First-principles data

DFT-r2SCAN gives Li4B3C5 [Pmm2] a ρ(300 K) of 9.8 μΩ cm. r2SCAN+U gives Cr2O6Sn [P42/mnm, No. 136] a highest magnetic moment on any atom of 1.86 μB, a magnetisation μ0M of 0.50 T, a Fermi-level spin polarization magnitude of 100 % and an energy advantage of parallel spin alignment over the best alternative arrangement of 32 meV per magnetic atom. r2SCAN+rVV10 gives As5In7S3 [P3m1, No. 156] (remark: without scattering by electrons; metallic, and in good metals electrons carry most of the heat; the lattice part leaves out scattering by electrons, so may be too high) a κL (avg., isotopically pure, 300 K, r2SCAN-BTE) of 1.92 W m⁻¹ K⁻¹ and a lattice thermal conductivity along the most conductive direction at 300 K (BTE, r2SCAN) of 2.64 W m⁻¹ K⁻¹. Boltzmann equation in r2SCAN gives SrZn2As2 [P-3m1] (temperature: 300) a BTE-calculated mean phonon thermal conductivity κph at 300 K using the r²SCAN functional of 5.01 W m⁻¹ K⁻¹, a smallest eigenvalue of the κL tensor at 300 K (r2SCAN-BTE) of 3.28 W m⁻¹ K⁻¹, a ratio of largest to smallest principal lattice thermal conductivity at 300 K from the phonon Boltzmann equation at the r²SCAN level of 1.79, a mean relative phonon linewidth at 300 K (BTE, r2SCAN) of 2.08 % and a ratio of coherence conductivity κc to total lattice thermal conductivity κL at 300 K (BTE with the r2SCAN functional) of 2.36 %. r2SCAN+rVV10 predicts that a Cu3GeS4(221) slab [P-43m, No. 215] has a specific surface energy of 0.48 J/m2. AMSET without the carriers' screening of phonons (r2SCAN's bands fitted to HSE06's, with spin-orbit coupling) predicts that HfPbSe3 [Pnma, No. 62] (temperature: 600, bands: hse06, carriers: electrons, doping: 19) has an n-type Seebeck coefficient S (10¹⁹ cm⁻³, 600 K, AMSET) of -483 μV/K, a (S²σ)_max (n-type, T = 600 K, AMSET) of 13.3 μW/(cm K²), an n-type PF_max at 600 K (AMSET, best axis) of 29.7 μW/(cm K²), an AMSET n-type PF_best/PF_worst at 600 K and the optimal doping for the best axis of 189.9 and a ZT at optimal n-type doping (T = 600 K, assumed κL) of 0.58. r2SCAN+U predicts that Cr5Ho13O42Sb6 [P-1, No. 2] has a V/N of 12.1 Å³/atom. DFT-r2SCAN predicts that Ga6MgO12Si [R-3, No. 148] has a crystallographic density Dx of 5.68 g/cm3, a decomposition energy ΔEd (compound minus competing phases) of 112 meV atom⁻¹ and an atomization energy per atom of 5.10 eV/atom. r2SCAN+rVV10 predicts that Au3KSi2SnTe6 [P312, No. 149] has a crystallographic density Dx of 6.44 g/cm3, a decomposition energy ΔEd (compound minus competing phases) of 24 meV atom⁻¹ and an atomization energy per atom of 3.36 eV/atom. Meep, on r2SCAN with the gap of HSE06 gives BeTe3Zn2 [Imm2, No. 44] an efficiency of one zone of a flat lens at a wavelength of 633 nm of 80 %. phonons alone in r2SCAN, at 300 K predicts that C3STi4 [P63/mmc, No. 194] has an electron λ_mfp (300 K, r2SCAN, any SOC correction applied) of 13.3 nm and a ρph(300 K) of 30.04 μΩ cm. DFT-r2SCAN predicts that orthorhombic GdMn2O5 has a magnetic moment of 0.00 μB per atom. DFT-r2SCAN gives silver indium sulfide [R3m, No. 160] a V/N of 21.9 Å³/atom. Measurements on AgInS2 (R-3m) find a volume of 19.76 Å³/atom (diffraction). DFT-r2SCAN predicts that a CoMn3N4(31-1) slab [C2/m, No. 12] has a specific surface energy of 0.98 J/m2. r2SCAN+rVV10 gives ZrTiO4 [P2/c] a V/N of 10.5 Å³/atom. r2SCAN, with independent particles predicts that CoOsRe3 [Pmma, No. 51] (gap: HSE06, wavelength: 365, period: 100, width: 30, height: 150) has a n (film, λ = 365 nm) of 3.95 and an Im(ñ) of the film at 365 nm of 3.97. DFT-r2SCAN gives Li5Pd4Pt [R-3m, No. 166] a calculated electronic band gap of 0.00 eV. DFT-r2SCAN predicts that a Nb9Zr(211) slab [P4/m, No. 83] has a specific surface energy of 2.35 J/m2. DFT-r2SCAN predicts that GaLiPd2 [P63/mmc, No. 194] has a r2SCAN plasma frequency of 6.60 eV, an electrical resistivity of a square nanowire 8 nm wide at 300 K (r2SCAN) of 15.8 μΩ cm, a ρph(77 K) from Ziman's formula with r2SCAN of 1.62 μΩ cm, a Drude mean free time of electrons at 300 K from the r2SCAN functional of 13.2 fs, a r2SCAN relative temperature coefficient of the electron-phonon resistivity, d(ln ρ)/dT, at 300 K of 0.354 % per K and a resistivity ratio of the least conductive to the most conductive direction at the r2SCAN level of 1.85. DFT-r2SCAN gives an O11Pb3Si3Sr2(10-11) slab [P-6, No. 174] (remark: may be polar) a specific surface energy of 0.75 J/m2. r2SCAN+rVV10 gives BiIn4Te3 [Pm-3m] a V/N of 29.7 Å³/atom. HSE06+D3 gives orthorhombic silicon disulfide [Ibam, No. 72] a magnetic moment of 0.00 μB per atom. DFT-r2SCAN predicts that PbPtZr6 [Pm-3, No. 200] has a bulk modulus K of 117 GPa. DFT-r2SCAN predicts that Bi2Te [P-3m1, No. 164] has a V/N of 34.0 Å³/atom.